crystal, space group, system, theory, remark, theoretical E_gap [eV], expt.
AgCrP2S6, P2/c, -1.2% uniaxial strain along [001], PBEsol+DMFT, not the ground state, 1.1, "unstrained AgCrP2S6 (P2/c): optical gap = 1.32 eV (300 K, absorption onset from transmission and reflection)"
Ta5Al, "Cmmm, No. 65", "+2.25% uniaxial strain along [010], other dimensions held", PBEsol, -, 0.0, -
Pb2Lu2ZnW2O12, "R-3, No. 148", -, OFR2, -, 2.5, -
K4CuAgSbBi, Cm, +1% uniaxial strain along [001], HSE06, -, 1.5, -
K6OSe2, "P-3m1, No. 164", +4.5% shear strain between [1-100] and [0001], DSH, -, 3.8, -
Sr2PtCu, "P6_3/mmc, No. 194", -3% biaxial strain in the (0001) plane, HSE06, -, 0.0, -
CrRuFe2, "P4/mmm, No. 123", +1.6% uniaxial strain along [110], PBEsol, doubtful, 0.0, -
Co4Pd3Fe2, "C2/m, No. 12", -, r2SCAN, -, 0.0, -
BaPtO3, P63/mmc, -, DD-r2SCANH, -, 4.3, -
HfZrRuCo, "F-43m, No. 216", -, HSE06, -, 0.0, -
Ca2HfNb3Ir4, "C222, No. 21", -, HSEsol, -, 0.0, -
ScGaN2, P3m1, at 3 GPa, PBEsol, -, 2.2, -
Fe4Ir, "I4/m, No. 87", +2.4% biaxial strain in the (100) plane, MS1, -, 0.0, -
Y2Ni4AlSi3, "P-4m2, No. 115", +0.8% biaxial strain in the (001) plane, r2SCAN, -, 0.0, -
BeSn2HgSe4, "P2/m, No. 10", -, r2SCAN, -, 0.0, -
KMn2F7, Cmmm, -, r2SCAN+rVV10, -, 0.0, -
Mg2HgZnSeTe3, "Amm2, No. 38", -, r2SCAN, -, 1.1, -
TaWMo2C4, "P3m1, No. 156", -1% biaxial strain in the (0001) plane, LDA, -, 0.0, -
Al3RhCo4Ir4, "P2/m, No. 10", -, HSE06, -, 0.0, -
Ag4Co, "Ibam, No. 72", +1.5% uniaxial strain along [100], HSE06, -, 0.0, -
Cs2LiCrH6, "P-3m1, No. 164", spins alternating (10-10) planes, vdW-DF2, -, 2.7, -
CrAg5P, "P4/mmm, No. 123", -, r2SCAN, not the ground state, 0.0, -
C12H14Ru, "P2_12_12_1, No. 19", at 3 GPa, HISS, -, 4.3, -
CaGa2SiO6, "Cc, No. 9", -, SCAN, -, 4.0, -
Cu4Al, "R-3m, No. 166", -, WC, -, 0.0, -
In6N2P3Sb, "Pm, No. 6", -0.5% biaxial strain in the (010) plane, HSE06, -, 0.0, -
BaCu2SiTe4, "I222, No. 23", -, HSE06, -, 0.8, -
V6Ru7, "R-3m, No. 166", -1.5% uniaxial strain along [0001], PBEsol, -, 0.0, -
Ti3VC2P2, "P-3m1, No. 164", -, r2SCAN, -, 0.0, -
Te4As3PSe2, "Cm, No. 8", on the lattice of Te4As3PS2, MN12-SX, -, 0.7, -
Nb4Mn4Ni4Tl3Ga, "P-43m, No. 215", -, HISS, not the ground state, 0.0, -
MnCu14Sn, P4/mmm, -, PBEsol, -, 0.0, -